Simulation summary

crystal, symmetry, case, method, remark, result, experiment
hexagonal close-packed Li, -, -2% strain applied along the [11-20] axis, optB88-vdW, -, density of states within about 0.2 eV of the Fermi energy 0.484 states/eV per atom; Fermi-surface average of vF 7.676 10⁵ m/s; strain energy per atom 0.148 meV per atom; uniaxial normal stress (compression negative) -0.280 GPa, -
NiPtGeSi, #11, -, AM05, doubtful: it includes the strain energy of another functional's geometry, formation energy per atom -0.56 eV/atom, -
PbSi5Ge4C2, #8, +1% biaxial strain parallel to (001), PET-OMat-S (machine-learned potential), -, strain energy per atom 1.995 meV per atom; direction-averaged in-plane stress σip (positive for tension) 1.666 GPa, -
VHfO4, #115, -, MACE-MPA-0 (machine-learned potential), -, volume 10.5 Å³/atom, -
GaIn3H12, #166, -, DFT (LDA), -, volume 15.2 Å³/atom, -
alpha-MgH2, P42/mnm, -, PBE+D4, -, computed band-gap energy 3.74 eV, -
PdRb2Te2, #71, +3% biaxial strain parallel to (001), DFT (LDA), -, longest Pd–X distance (X = first-shell neighbor) 2.640 Å; strain perpendicular to the (001) plane -1.836 %, -
VTaCN, #157, -0.75% strain applied along the [11-20] axis, PET-OMat-S (machine-learned potential), -, strain energy per atom 0.914 meV per atom; uniaxial normal stress (compression negative) -3.944 GPa, -
VTi2HfO8, #6, +0.8% strain applied along the [100] axis, HSEsol, -, maximum site-projected spin moment 0.784 Bohr magnetons, -
hexagonal diamond Sn, P63/mmc, -, DFT (LDA), -, density of states within about 0.2 eV of the Fermi energy 0.031 states/eV per atom; Voigt–Reuss–Hill shear modulus 27.84 GPa; Young's modulus E in the Hill approximation 69.51 GPa; second-order elastic constant C11 86.64 GPa; second-order elastic constant C12 29.44 GPa; second-order elastic constant C13 20.16 GPa, "Sn (tetragonal, I41/amd): shear modulus = 18.4 GPa; Sn (β (tetragonal), I41/amd): Young's modulus = 44 GPa"
MgSi, #63, -, DFT-r2SCAN, -, density 2.351 g cm⁻³; average nearest-neighbor distance 2.561 Å; lattice parameter along the a axis 4.101 Å; lattice constant b 9.897 Å; unit-cell parameter c 3.646 Å; mean bond length between the Mg site and its 15 nearest neighbours 3.195 Å, -
InPt2YSb, #129, -, DFT-PBEsol, -, density of states within about 0.2 eV of the Fermi energy 0.611 states/eV per atom, -
Al3PtRu4Ti2, #160, -, DFT-PBEsol, -, density of states within about 0.2 eV of the Fermi energy 0.347 states/eV per atom, -
Heusler-type Mn3Si, -, -, SevenNet-l3i5 (machine-learned potential), -, volume 11.2 Å³/atom, volume = 11.67 Å³/atom (diffraction)
anatase HfO2, I41/amd, -, DFT-PBEsol, without LO-TO splitting, ω_max(Γ) 659 cm^-1, HfO2 (P21/c): highest zone-centre phonon = 773 cm⁻¹ (Raman scattering)
ScF3, #164, external pressure of 12 GPa, DFT (LDA), -, volume 10.4 Å³/atom, "ScF3 (Pm-3m) at ambient pressure: volume = 16.15 Å³/atom (300 K, diffraction)"
AlAuFeMn, #216, -, DFT-PBE, -, magnetic moment per atom 1.21 μ_B/atom, -
Sn2Sb2Te5, #160, +2% biaxial strain parallel to (0001), r2SCAN+rVV10, -, volume 33.7 Å³/atom, -
Al2NiCo, #99, -, DFT-PBEsol, -, formation energy per atom -0.33 eV/atom, -
BiI, P63/mmc, -, SCAN, doubtful: it includes the strain energy of another functional's geometry, ΔE (vs. C2/m phase) 799.6 meV per atom, -
PbHgSe2, #156, -, PBE+D3, -, mh* (harmonic average over directions) 0.536 m0, -
Cu3TeS3Cl, #160, -, B3PW91, -, computed band-gap energy 1.84 eV, -
antiperovskite GaCr3N, -, -, DFT-PBE, -, formation energy per atom -0.25 eV/atom, -
Ni2LaGe2, #139, external pressure of 8 GPa, DFT (LDA), -, lattice parameter along the a axis 4.053 Å; unit-cell parameter c 9.463 Å; density 8.581 g cm⁻³; average nearest-neighbor distance 2.470 Å, "Ni2LaGe2 (ThCr2Si2-type body-centred tetragonal, I4/mmm) at ambient pressure: a = 4.186, c = 9.904 Å (300 K, powder XRD)"
TiZrSrBaO6, #47, "[010] axis strained by -2.4%, remaining dimensions unchanged", DFT-PBE, doubtful, mh* (harmonic average over directions) 1.292 m0, -
InCoRuTa, #99, -, DFT-PBE, -, basal-plane ρλ 15.47 10⁻¹⁶ Ω m², -
NbRuO4, #65, +2.25% shear deformation between [100] and [010], DFT (LDA), -, density of states within about 0.2 eV of the Fermi energy 0.670 states/eV per atom; spin polarization near the Fermi level -35.62 %; maximum site-projected spin moment 0.519 Bohr magnetons, -
simple cubic Bi, -, external pressure of 1 GPa, DFT-PBE, -, density of states within about 0.2 eV of the Fermi energy 0.565 states/eV per atom; Fermi-surface average of vF 16.67 10⁵ m/s, -
Zr2HfN3, #164, -1% biaxial strain parallel to (0001), DFT-PBE, -, lattice parameter along the a axis 3.201 Å; unit-cell parameter c 16.03 Å; density 9.407 g cm⁻³; average nearest-neighbor distance 2.265 Å; shortest bond length from Hf to its first coordination sphere 2.240 Å; longest Hf–X distance (X = first-shell neighbor) 2.247 Å, -
AlCu, R-3m, -, DFT-PBEsol, -, volume 13.3 Å³/atom, AlCu (C2/m): volume = 14.03 Å³/atom (diffraction)
SnSSe, -, "2D sheet, in-plane εxx = εyy = -1.6%", DFT-HSE06, doubtful, ionization potential 6.62 eV, -
Ge2VBiS5, #156, -, rVV10, -, computed band-gap energy 0.00 eV, -